Calculated properties

When Rh2Mg2Sn in P-3m1 is calculated with DFT-PBEsol (remark: without LO-TO splitting), the highest phonon wavenumber at q = 0 (without LO–TO splitting) is 306 cm^-1.

We ran optB88-vdW on NbZrSTe3 in P3m1 (with the lattice vectors of NbPtSTe3) and found that its electronic DOS in a window of about ±0.2 eV centered on the Fermi energy is 0.767 states/eV per atom.

When CrRu2 in C2/m is calculated with PET-OMat-S (machine-learned potential), the G_Hill is 122.9 GPa, the E_Hill is 318.8 GPa, the VRH Poisson's ratio is 0.297, the speed of sound (longitudinal, polycrystalline) is 6.305 km/s, the polycrystalline shear wave velocity is 3.390 km/s and the θ_D from elastic constants is 477.4 K.

We ran DFT-r2SCAN on Hf2TiSe3Te3 in P3m1 (remark: doubtful) and found that its reflectance R at λ = 589 nm is 33.60 % and its extinction coefficient k at 589 nm is 1.468.

We ran MACE-MPA-0 (machine-learned potential) on Be2AlGaSi2As6 in P1 and found that its mean atomic volume is 20.8 Å^3/atom.

We ran rev-vdW-DF2 on ordered TaW0.8Mo0.2 in P4/mmm and found that its E_form is -0.12 eV per atom.

When Li2AgTaSe2S2 in Fmm2 is calculated with evGW@r²SCAN, the computed bandgap is 3.11 eV.

When InGaAlN3 in I212121 is calculated with mBEEF (remark: doubtful: it includes the strain energy of another functional's geometry), the E_form is -0.69 eV per atom.

We ran rev-vdW-DF2 on Sn2ReS3Se3 in Cm (remark: doubtful: it includes the strain energy of another functional's geometry) and found that its E_form is -0.12 eV per atom.

When Bi2Ta2O7 in Fd-3m is calculated with PET-OMat-S (machine-learned potential), the speed of sound (longitudinal, polycrystalline) is 4.663 km/s, the polycrystalline shear wave velocity is 1.905 km/s and the θ_D from elastic constants is 265.1 K.

We ran AM05 on In2Pt in I4/mcm and found that its electronic DOS in a window of about ±0.4 eV centered on the Fermi energy is 0.404 states/eV per atom.

We ran DFT-PBEsol on SrHgS2O8 in R-3 and found that its lowest zone-centre optic mode frequency (negative when imaginary) is 58.54 cm^-1.

When Cr3SnO8 in P2 is calculated with DFT-PBEsol, the reflectance R at λ = 589 nm is 25.56 %, the RI at 589 nm is 2.840, the extinction coefficient k at 589 nm is 0.718, the RI at 193 nm is 1.834 and the extinction coefficient k at 193 nm is 1.653.

We ran DFT-r2SCAN on LuSc5Se4Te4 in P-1 and found that its mean atomic volume is 26.6 Å^3/atom.

When Al3InS4F4 in P3m1 is calculated with DFT (LDA), the directionally averaged hole effective mass (harmonic mean) is 2.071 m_e.

We ran DFT-PBEsol on B2 RhFe in Pm-3m and found that its mean atomic volume is 13.2 Å^3/atom. When it is measured, the volume is 13.41 Å³/atom (diffraction).

When FePt4Ni4 in I4/mmm (-2.4% strain along the [100] axis, no transverse cell relaxation) is calculated with DFT-PBEsol, the nearest-neighbor distance averaged over all atoms is 2.466 Å, the smallest first-neighbour distance of nickel is 2.460 Å and the longest Ni–X distance (X = first-shell neighbor) is 2.696 Å.

We ran PET-MAD-S 1.6 (machine-learned potential) on VMo2NbO8 in P2/m ((100) plane strained biaxially by +1%) and found that its mean atomic volume is 10.9 Å^3/atom.

We ran PET-OMAD-S (machine-learned potential) on NbZr2Ru4Ge2Si2 in Immm and found that its G_Hill is 81.18 GPa, its E_Hill is 213.2 GPa, its VRH Poisson's ratio is 0.313, its speed of sound (longitudinal, polycrystalline) is 5.888 km/s, its polycrystalline shear wave velocity is 3.072 km/s and its θ_D from elastic constants is 410.8 K.

When Sc4In3N7 in I4/mmm (I4/mmm order with 57% unlike pairs) is calculated with PET-OMat-S+D3(BJ) (machine-learned potential), the E_form is -1.12 eV per atom.

When fcc Ar is calculated with DD-r²SCANH, the computed bandgap is 14.28 eV. Measurements on it find a band gap of 14.2 eV (fcc).

When Zr2SnSiO8 in Imm2 (with the lattice vectors of Ge2SnSiO8) is calculated with DFT-PBEsol, the directionally averaged hole effective mass (harmonic mean) is 1.559 m_e.

We ran r²SCAN+D3(BJ) on Zr4S2Se5Te in P3m1 ((0001) plane strained biaxially by +0.75%) and found that its electronic DOS in a window of about ±0.4 eV centered on the Fermi energy is 0.209 states/eV per atom, its energy relative to the unstrained structure is 1.156 meV atom⁻¹ and its average in-plane stress (σ_xx + σ_yy)/2 (tensile > 0) is 1.014 GPa.

We ran DFT-HSE06 on Al4N2AsSb in Pmm2 ((100) plane strained biaxially by -2%) and found that its electronic DOS in a window of about ±0.2 eV centered on the Fermi energy is 0.170 states/eV per atom.

When Cr3Au in Cmmm is calculated with DFT-r2SCAN (remark: not the ground state; doubtful), the electronic DOS in a window of about ±0.2 eV centered on the Fermi energy is 0.866 states/eV per atom and the average band velocity magnitude at E_F is 3.403 10⁵ m/s.

When Y2CoPt3Si4 in P-4m2 is calculated with DFT-PBEsol, the mean atomic volume is 16.3 Å^3/atom.

When Mn2Au4Pd3 in C2/m is calculated with DFT-r2SCAN (remark: not the ground state), the theoretical density is 13.98 g cm⁻³, the nearest-neighbor distance averaged over all atoms is 2.792 Å, the lattice constant a is 9.002 Å, the b lattice parameter is 4.014 Å, the unit-cell parameter c is 8.451 Å and the conventional unit-cell parameter β is 108.8 °.

When Pb5H10N2Te2 in C2/c (at a pressure of 6 GPa) is calculated with rVV10, the conduction-band effective mass is 0.53 m_e.

We ran DFT-PBEsol on TiTa3B4 in Pmm2 (ε_[001] = +1.2%, uniaxial) and found that its mean atomic volume is 11.0 Å^3/atom.

When LuInSe2 in R3m is calculated with PET-OMAD-S (machine-learned potential) (remark: without LO-TO splitting), the highest phonon wavenumber at q = 0 (without LO–TO splitting) is 161 cm^-1.

When α-cristobalite GeO2 in P41212 (+1.2% shear strain between [100] and [001]) is calculated with MGGAC, the computed minimum direct band gap is 4.783 eV. In experiments on unstrained GeO2 (rutile, P42/mnm), the band gap is 4.68 eV (10 K, optical absorption).

We ran DFT-PBEsol on Sc3MoHf3N8 in R-3m and found that its mean atomic volume is 11.6 Å^3/atom.